compound; space group; case; lab value; functional; remark; result
monoclinic magnesium lanthanum zirconium oxide MgLa2ZrO6; No. 14; +1.5% uniaxial strain along [100]; -; GGA-PBEsol; doubtful; m_h* (harmonic average over directions) 1.652 m0
trigonal gallium aluminum arsenide GaAl2As3; No. 156; -; -; GGA-PBEsol; -; lowest zone-centre optic mode frequency (negative when imaginary) 60.41 cm-1
orthorhombic CdBeH2F2; No. 65; -; -; rev-vdW-DF2; -; E_form -1.24 eV per atom
tetragonal strontium titanium lead oxide Sr2TiPbO6; No. 123; -; -; GGA-PBEsol; -; "mass per unit volume 6.545 g/cc; nearest-neighbor distance averaged over all atoms 2.147 angstrom; unit cell dimension a 5.718 angstrom; c-axis lattice parameter 4.084 angstrom; Pb-site bond length averaged over the 6 nearest neighbours 2.093 angstrom"
Al4PAs2Sb; Amm2; -; -; PBE0; -; theoretical bandgap energy 1.99 eV
Ge-I; -; -; bulk modulus 77 GPa (298 K); vdW-DF-cx; -; bulk modulus B 64 GPa
tetragonal SrCaGaSbO6; No. 82; -; -; r²SCAN; -; "mass per unit volume 5.793 g/cc; nearest-neighbor distance averaged over all atoms 2.083 angstrom; unit cell dimension a 5.468 angstrom; c-axis lattice parameter 7.962 angstrom; Sb-site bond length averaged over the 6 nearest neighbours 1.978 angstrom"
tetragonal copper selenide CuSe; No. 129; +0.8% biaxial strain in the (001) plane; -; PBE+D3(BJ); -; strain perpendicular to the (001) plane -0.698 %
Cr2MoO9; Cmmm; on the lattice of W2MoO9; -; GGA-PBE; -; "nearest-neighbor distance averaged over all atoms 1.886 angstrom; Cr-site bond length averaged over the 6 nearest neighbours 1.893 angstrom"
tetragonal LiCo4PBi2; No. 123; -; -; RPBE; doubtful; "spin polarization around the Fermi energy -39.81 %; highest spin moment of any atom 0.272 μB"
SnSTe; R3m; at 2 GPa; -; PBE+D3(BJ); -; "unit cell dimension a 3.844 angstrom; c-axis lattice parameter 17.13 angstrom; mass per unit volume 6.326 g/cc; nearest-neighbor distance averaged over all atoms 2.816 angstrom; Sn-site bond length averaged over the 6 nearest neighbours 2.862 angstrom"
monoclinic HfGeO4; No. 11; -; -; HSE06@PBE; -; theoretical bandgap energy 5.15 eV
Ag6InSi; P4/mmm; +1.5% biaxial strain in the (001) plane; -; PET-OMat-S (machine-learned potential); -; "elastic strain energy 0.782 meV/atom; average in-plane stress (tensile positive) 0.270 GPa"
orthorhombic W3O5Se4; No. 38; at 2 GPa; -; r²SCAN+rVV10; -; theoretical bandgap energy 0.00 eV
orthorhombic BiOF; No. 70; -; BiOF (P4/nmm): volume 14.66 Å³/atom (diffraction); SevenNet-l3i5+D3(BJ) (machine-learned potential); -; volume 15.5 A^3/atom
orthorhombic lead zirconium titanium oxide Pb2ZrTiO6; No. 25; -2.25% biaxial strain in the (100) plane; -; GGA-PBE; -; "distance from lead to the furthest atom in its first coordination sphere 2.647 angstrom; strain perpendicular to the (100) plane 1.792 %"
monoclinic iridium nickel tantalum silicide Ir2Ni6TaSi3; No. 6; -; -; r²SCAN; -; near-Fermi-level density of states (DOS, window half-width ≈ 0.4 eV) 0.472 states/eV per atom
CoClI; -; nanosheet; -; GGA-PBE; -; theoretical bandgap energy 0.00 eV
Ba2LaRuSe6; R-3; at 1.5 GPa; -; GGA-PBE; -; volume 28.8 A^3/atom
SiGe; I-4m2; -; -; PET-OMAD-S (machine-learned potential); -; lowest zone-centre optic mode frequency (negative when imaginary) 79.92 cm-1
orthorhombic lead cadmium telluride Pb3CdTe4; No. 74; -2.4% biaxial strain in the (100) plane; -; GGA-PBEsol; -; volume 30.5 A^3/atom
BiSbS3; -; nanosheet, +6% biaxial strain in its plane; -; SCAN; -; theoretical bandgap energy 0.52 eV
In2O3; P-3m1; -; In2O3 (phase not stated): optical gap 3.7 eV (direct); GGA-PBEsol; -; theoretical bandgap energy 0.49 eV
monoclinic indium gallium aluminum antimonide In2GaAlSb4; No. 6; -; -; GGA-PBEsol; -; volume 31.5 A^3/atom